Simulation summary

HSE06 hybrid DFT run on ScSeCl (No. 216) finished: formation energy = -1.77 eV/atom
DFT (PBEsol) run on HgZnSe₂ (No. 160) (remark: doubtful) finished: lattice thermal conductivity along the c axis at 300 K = 1.365 W/(m K)
PET-MAD-S 1.6 (machine-learned potential) run on C₄Nb₅Mo₃ (No. 8) finished: shear modulus (Hill average) = 95.25 GPa, Young's modulus (Hill average) = 250.6 GPa, highest zone-centre vibration of the computed cell = 640.5 cm⁻¹, energy of mixing from CMo2 and CNb2 in the P-3m1 structure = -14.26 meV/atom, Poisson's ratio (Hill average) = 0.315, longitudinal speed of sound in a polycrystal = 6.556 km/s
r2SCAN meta-GGA run on MoCo₂ (No. 71) (remark: doubtful) finished: volume = 12.3 Å³/atom
DFT (PBEsol) run on NaIrS2 (R-3m) finished: theoretical band gap = 0.38 eV
r2SCAN meta-GGA run on MgRuZn (Imma) finished: resistivity at 300 K = 16.2 μΩ cm
DFT (PBEsol) run on Mn2CoAl3 (P4/mmm) finished: volume = 12.2 Å³/atom
vdW-DF-cx run on SnSi7 (Amm2) finished: volume = 21.8 Å³/atom
HISS+SOC run on TaNi₄Cu (No. 216) finished: theoretical band gap = 0.00 eV
DFT (PBEsol) run on Zr2Pt (Immm) finished: density of states within about 0.4 eV of the Fermi level = 0.620 states/eV per atom, shear modulus (Hill average) = 61.01 GPa, Young's modulus (Hill average) = 161.3 GPa, highest zone-centre vibration of the computed cell = 234.2 cm⁻¹, Poisson's ratio (Hill average) = 0.322, longitudinal speed of sound in a polycrystal = 4.636 km/s
vdW-DF2 run on Zn₃Te₂Se (No. 71) finished: formation energy = -0.25 eV/atom
DSH run on Pb₄AsI₅ (No. 12) finished: theoretical smallest direct gap = 1.406 eV
rVV10 run on hydrogen (No. 205), 4 GPa (remark: without LO-TO splitting) finished: highest zone-center phonon = 4379 cm-1 [experiment: H2 (P63/mmc) at ambient pressure: highest zone-centre phonon 4150 cm⁻¹ (coherent Raman spectroscopy of the Q1(0) vibron)]
AM05 run on GaAlN₂ (No. 10) finished: volume = 8.8 Å³/atom
DFT (PBEsol) run on TiMoSi₂C₄ (No. 156) (remark: without LO-TO splitting) finished: highest zone-center phonon = 758 cm-1
mBJ run on AgIn2PSe2 (I-4m2) finished: hole mass (harmonic mean over directions) = 0.375 m_e